D019 YAl3: calculated and measured properties

Lattice constant c: lab: 4.582 Å (Ni3Sn type, single crystal, X-ray diffraction) | calculated: MS2 4.545 Å; DFT-PBE 4.573 Å; HSEsol 4.62 Å; DFT (LDA) 4.557 Å; DFT-PBEsol 4.565 Å; PBE0 4.625 Å; DFT-r2SCAN 4.558 Å; RPBE 4.65 Å; r²SCAN+D4 4.578 Å; vdW-DF2 4.591 Å; DFT-HSE06 4.633 Å; r²SCAN+rVV10 4.585 Å; r²SCANh 4.62 Å; HSE06+D3 4.588 Å
Lattice constant a: lab: 6.276 Å | calculated: DFT (LDA) 6.15 Å; vdW-DF3-opt2 6.283 Å; DFT-HSE06 6.215 Å; DFT-PBEsol 6.23 Å; RPBE 6.341 Å; optB86b-vdW 6.289 Å; SCAN 6.302 Å; PBE0 6.257 Å; DFT-PBE 6.286 Å; revTPSS 6.257 Å; MS2 6.284 Å; r²SCAN+D4 6.259 Å; B3LYP 6.343 Å; DFT-r2SCAN 6.301 Å
Formation energy: lab: -185.6 kJ/mol, or -0.4809 eV/atom (formation enthalpy, Calvet calorimetry); -186 kJ/mol, or -0.481 eV per atom (formation enthalpy, give or take 0.019, at 298 K, by high-temperature Calvet calorimetry) | calculated: LAK -0.452 eV/atom; DFT-HSE06 -0.488 eV/atom; HSEsol -0.501 eV/atom; r²SCAN0 -0.502 eV/atom; MACE-MPA-0 (a learned potential that was trained on PBE), at its own relaxed structure and not DFT's -0.443 eV/atom; DFT-r2SCAN -0.468 eV/atom; r²SCAN+D3 -0.469 eV/atom; revPBE -0.432 eV/atom; optB86b-vdW -0.465 eV/atom; revTPSS -0.453 eV/atom; DFT-PBE -0.444 eV/atom; DFT-PBEsol -0.456 eV/atom; PBE0 -0.503 eV/atom; SevenNet-l3i5 (machine-learned potential) -0.461 eV/atom